| Formula | Symmetry | System | Functional | Remark | Result | experiment |
|---|---|---|---|---|---|---|
| WTeSe | - | nanosheet | HSE06 | - | electron affinity 3.49 eV | - |
| GdScO3 | Pnma | -1.5% biaxial strain in the (001) plane | PBE | - | distance from scandium to the furthest atom in its first coordination sphere 2.114 Å; out-of-plane strain normal to (001) 1.218 % | - |
| Cr2Tl | I4/mmm | - | r²SCAN | - | volume 14.9 Å3/atom | - |
| Ti2Pt3Se10 | P-3m1 | - | PBE+D3(BJ) | - | unit-cell parameter a 3.676 Å; cell length c 26.36 Å; mass per unit volume 7.918 g/cm^3; mean nearest-neighbour (NN) spacing 2.535 Å | - |
| zinc-blende InSb | - | - | PET-OMat-S+D3(BJ) (machine-learned potential) | - | isotropic shear modulus μ (Hill approximation) 12.33 GPa; polycrystalline Young's modulus (Hill) 33.46 GPa; C11 47.74 GPa; C12 34.47 GPa; C44 18.65 GPa; isotropic Poisson ratio (VRH) 0.357 | shear modulus = 22.1 GPa (isotropic average of measured elastic constants), Young's modulus = 61.9 GPa (zincblende, isotropic polycrystal average), C11 = 66.7 GPa (300 K), C12 = 36.5 GPa (single crystal, 298 K, adiabatic), C44 = 30.2 GPa (cubic ZnS structure), Poisson's ratio = 0.298 (isotropic average of measured elastic constants) |
| PdNi3Si4 | Pm | - | LDA | - | density of states within about 0.2 eV of the Fermi energy 0.278 states/eV per atom | - |
| 1T-TiSe2 | - | - | LDA | - | density of states within about 0.2 eV of the Fermi energy 0.320 states/eV per atom; mean Fermi speed 4.531 10⁵ m/s | - |
| BaPbZr2O6 | P4/mmm | +3% [110] uniaxial strain | PBEsol | - | calculated direct band gap 3.248 eV | - |
| YScO3 | P3m1 | - | LAK | - | ΔH_f -3.80 eV atom⁻¹ | - |
| CeCdCuO4 | I4mm | - | PBEsol | - | calculated bandgap energy 0.00 eV | - |
| ZrTiN2Cl2 | Pmm2 | - | r2SCAN+rVV10 | doubtful | directionally averaged hole effective mass (harmonic mean) 0.529 m_e | - |
| TiVO4 | Pc | (010) biaxial strain, ε = +3% | r²SCAN | - | calculated bandgap energy 0.00 eV | - |